DFT results

[MACE-MPA-0 (machine-learned potential)] KNaSrCaCl6 (R3, #146): atomic volume = 30.9 Å^3/atom
[DFT (PBEsol)] Sr3As2 (P-3m1, #164): atomic volume = 31.7 Å^3/atom
[r2SCAN meta-GGA] Au2Cu (Cmcm), -1% biaxial strain in the (001) plane: atomic volume = 15.6 Å^3/atom
[SOGGA] anticotunnite Mg2Si, 8 GPa: atomic volume = 17.3 Å^3/atom; vs experiment: Mg2Si (Fm-3m) at ambient pressure: volume = 21.34 Å³/atom (diffraction)
[r2SCAN+D3(BJ)] C22H24Se4 (P-1, #2): atomic volume = 10.4 Å^3/atom
[r2SCAN meta-GGA] MgIn2SiSn2 (Ibam, #72): atomic volume = 25.5 Å^3/atom
[Stillinger-Weber (force field)] Hg4Zn3Se2Te5 (R3m, #160): atomic volume = 29.6 Å^3/atom
[PET-MAD-S 1.6 (machine-learned potential)] wurtzite ZnPo: atomic volume = 31.7 Å^3/atom; vs experiment: ZnPo (F-43m): volume = 31.39 Å³/atom (diffraction)